Calculated properties

EAM (force field) gives orthorhombic Co6 Ni6 Pd3 Pt1 (Fmm2) a volume of 12 Å³ per atom.
DFT (PBEsol) gives the (1 0 0) surface of orthorhombic Bi2 Cs1 F7 (Cmmm) (3.6 Å slab) a surface energy of 0.3 J/m².
DFT (PBEsol) predicts that tetragonal Fe2 Ni8 Pd1 Pt1 (P4/mmm) has a density of states within about 0.4 eV of the Fermi level of 1.038 states/eV per atom, a spin polarisation near the Fermi level of -44.58 % and a largest spin moment on one atom of 2.869 μB.
DFT (PBEsol) predicts that tetragonal Bi1 Ca1 Cu1 (P4/nmm) has a density of states within about 0.4 eV of the Fermi level of 0.169 states/eV per atom.
DFT (r2SCAN) predicts that a neutral nickel vacancy defect in tetragonal Au1 In4 Ni1 (P4/mmm) (24-atom simulation cell) has a density of states within about 0.4 eV of the Fermi level of 0.395 states/eV per atom.
DFT (LDA) predicts that Sb substituting for Sn (site 1 of 4) in Si3GeSn2 (P3m1) (1 in 12) has a density of states within about 0.4 eV of the Fermi level of 0.209 states/eV per atom.
DFT (PBEsol) predicts that the (0 1 0) surface of orthorhombic Mg1 Mn1 Zn6 (Amm2) (8.3 Å slab) has a surface energy of 1.1 J/m².
HLE17 gives monoclinic Ag1 Ba1 Sb1 Se3 (P21/m) a computed band gap of 1.2 eV.
DFT (r2SCAN) gives a two-dimensional crystal of In1 S3 Sc1 an ionization energy of 6.8 eV.
DFT (PBEsol) gives substitutional indium on the zinc site in tetragonal C1 Ru2 Y1 Zn2 (P4/mmm) (x_In = 25%) a density of states within about 0.4 eV of the Fermi level of 0.410 states/eV per atom.
DFT (r2SCAN) predicts that the (001) surface of AuZn (P213) (7.5 Å film) (remark: doubtful) has a density of states within about 0.2 eV of the Fermi level of 0.265 states/eV per atom.
DFT (r2SCAN) predicts that the (1 1 0) surface of tetragonal Cu2 Pd3 W1 (P4/mmm) (3.9 Å slab) has a work function of 4.8 eV.
DFT (r2SCAN) predicts that the (0 0 1) surface of triclinic Ba2 Se3 (P-1) (6.5 Å slab) has an ionization energy of 4.1 eV.
DFT (r2SCAN) gives a neutral Sn vacancy in Cu2ZnSnS4 (P-42c) (32-atom cell) a computed widest gap near the Fermi level of 0.509 eV and a computed gap between filled and empty levels of 0.000 eV.
GAM predicts that a neutral vanadium vacancy defect (site 3 of 7) in orthorhombic Pd3 V13 (Amm2) (Pd-rich case, periodic cell with 32 atoms) (remark: doubtful: it includes the strain energy of another functional's geometry) has a formation energy of 3.7 eV.
hybrid DFT (HSE06) predicts that the (10-11) surface of geikielite (magnesium titanate) (R-3) (16.7 Å slab) has an electron affinity of 2.1 eV.
DFT (r2SCAN) gives a neutral native tin interstitial in tetragonal In1 Pd3 Sn4 Sr2 (P-4m2) (30-atom cell, chemical potentials of the pure elements) (remark: doubtful) a formation energy of 1.1 eV.
DFT (PBEsol) predicts that monoclinic Nb4 S2 Se2 Ta1 (C2/m) has a formation energy of -0.9 eV per atom.
GAM gives substitutional gold on the zinc site in tetragonal Ag5 Ca2 Zn2 (P4/mmm) (site fraction 1/8) (remark: doubtful: it includes the strain energy of another functional's geometry) a substitution energy of -0.6 eV.
DFT (r2SCAN) gives the (10-10) surface of hexagonal Co1 Sn1 (P63/mmc) (10.0 Å slab) a mean distance to the nearest neighbour of 2.511 Å, a distance between the film's outermost nuclei of 8.303 Å and a shortest distance between two atoms of 2.426 Å.
DFT (PBEsol) predicts that the (1 0 0) surface of orthorhombic Co1 Fe3 Mn1 (Imm2) (6.0 Å slab) (remark: doubtful) has a density of states within about 0.2 eV of the Fermi level of 1.399 states/eV per atom, a spin polarisation near the Fermi level of -13.03 % and a largest spin moment on one atom of 3.189 μB.
r2SCAN+SOC gives a neutral magnesium vacancy defect in rhombohedral Mg1 Pd4 Ti2 Zn1 (R-3m) (32-atom simulation cell) a density of states within about 0.4 eV of the Fermi level of 0.804 states/eV per atom.
DFT (LDA) predicts that the (100) surface of ZrCuGa (Pnma) (12.9 Å film) (remark: doubtful: it includes the strain energy of another functional's geometry) has a surface energy of 2.3 J/m².
DFT (r2SCAN) predicts that the (10-10) surface of hexagonal Al1 Nb1 Ni2 (P63/mmc) (10.4 Å slab) has a computed band gap of 0.0 eV. Measurements on bulk Al1 Nb1 Ni2 (Fm-3m) find a band gap of 0 eV (a metal, no gap).